CoNiCu4 (11-20) surface (space group P3m1, #156), film 3.7 angstroms in thickness
functional: HSE06 hybrid DFT
density of states within about 0.2 eV of the Fermi energy: 0.220 states/eV per atom
spin polarisation of the electronic states near the Fermi level: -1.09 %

MgPb4S2Se3 (space group R3m), (11-20) surface, 4.2 Å film
functional: TASK
remark: doubtful: the cells may differ in a second way, such as a distortion that only some of them made, so their differences needn't come from the stated change
theoretical min. direct gap: 3.181 eV

Fe2Pt2Cu3Ni3 (space group Pm, #6)
functional: DFT (PBEsol)
atomic volume: 12 Å³ per atom

SrAg2GaS4 (100) surface (space group I-42m, #121), film 10.1 angstroms in thickness
functional: DFT (PBEsol)
theoretical band-gap energy: 0.0 eV

NiC2N2S2 (space group C2/m)
functional: DFT-LDA
max. atomic spin moment ms: 1.238 μB
lab value: ordered moment = 1.75 μB (for Ni, 1.5 K, neutron powder diffraction)

MoNi3 (space group P63/mmc), (10-10) surface, 8.7 Å film
functional: BEEF-vdW
remark: doubtful: it includes the strain energy of another functional's geometry
γ_surf: 2.3 J/m2

aluminum monoselenide (space group P63mc, #186), Br atom occupying a Se lattice site (site 4 of 4), site fraction 1/24
functional: PBEsol+D3(BJ)
remark: doubtful
net magnetic moment of the simulation cell (spin only): 0.374 μB
max. atomic spin moment ms: 0.015 μB

W5As4, slab cut parallel to the (110) plane, thickness of about 14 Å, with substitution of the outermost As by Bi
functional: mBEEF
work function: 4.1 eV

copper aluminate (space group Fddd, #70), Ge atom occupying a Cu lattice site, site fraction 1/4
functional: HSE06 hybrid DFT
net magnetic moment of the simulation cell (spin only): 1 μB

Li2PbSnS2Se2 (space group P2, #3)
functional: PET-OMat-S (machine-learned potential)
remark: doubtful: it relaxed to a cell whose proportions differ from the given one's by over 8%
atomic volume: 25 Å³ per atom

Nb10MoWSn4 (space group I-42m, #121)
functional: BEEF-vdW
remark: doubtful: it includes the strain energy of another functional's geometry
E_f: -0.1 eV/atom

GeSb3Se6 (space group P1, #1)
functional: BEEF-vdW
density of states within about 0.4 eV of the Fermi energy: 0.416 states/eV per atom

Cu4Zn2TiGeS8 (space group Pm)
functional: PET-OMAD-S (machine-learned potential)
transverse wave speed cT in a polycrystalline solid: 2.574 km s⁻¹
elastic-constant Debye temperature TD: 327.1 K

NaBC (space group P63/mmc, #194), Sr atom occupying a Na lattice site, 4.17% Sr substitution
functional: r2SCAN meta-GGA
unit-cell parameter a: 2.815 Å
c lattice constant: 8.373 Å
⟨dNN⟩ (dopant site, 18-fold coordination): 2.763 Å
volume change per atom: 1.313 %

MnCuGa (space group P63/mmc, #194), Ag atom occupying a Cu lattice site, site fraction 1/12
functional: DFT (PBEsol)
unit-cell parameter a: 4.113 Å
c lattice constant: 5.271 Å
⟨dNN⟩ (dopant site, 11-fold coordination): 2.670 Å
volume change per atom: 1.594 %

Cu2InFeSe4 (100) surface (space group I-42m, #121), film 14.1 angstroms in thickness
functional: HSE06 hybrid DFT
remark: doubtful: this k-mesh is coarse for a metal
work function: 5.4 eV

TaMo10 (space group C2/m)
functional: r2SCAN meta-GGA
density of states within about 0.4 eV of the Fermi energy: 0.539 states/eV per atom

MgCoGe (100) surface (space group P4/nmm, #129), film 17.3 angstroms in thickness
functional: SCAN+rVV10
work function: 4.4 eV

TiTaMo2 (110) surface (space group P4mm, #99), film 4.4 angstroms in thickness
functional: mBEEF
work function: 4.5 eV

CsTlTcFCl5 (space group Imm2, #44)
functional: HSE06 hybrid DFT
remark: doubtful: the average over energy may be far from the value at the Fermi level itself, and can even change the other way
density of states within about 0.4 eV of the Fermi energy: 0.343 states/eV per atom

HfTi5Nb2N8 (space group I4/mmm, #139), neutral N self-interstitial, calculated in a cell of 32 atoms
functional: DFT (PBEsol)
density of states within about 0.4 eV of the Fermi energy: 0.394 states/eV per atom

ordered CdSe0.5Te0.5 (space group Pmm2, #25)
functional: CAM-B3LYP
theoretical widest DOS gap near the Fermi level EF: 3.642 eV
theoretical energy of the lowest unoccupied state relative to the highest occupied state: 3.642 eV

YbPdCu4 (space group F-43m, #216), Pt atom occupying a Cu lattice site, site fraction 1/16
functional: r²SCAN+rVV10
density of states within about 0.4 eV of the Fermi energy: 2.349 states/eV per atom

In3Ga5Al2P6As4 (space group C2, #5)
functional: DFT (PBEsol)
remark: doubtful: it relaxed to a cell whose proportions differ from the given one's by over 8%
atomic volume: 23 Å³ per atom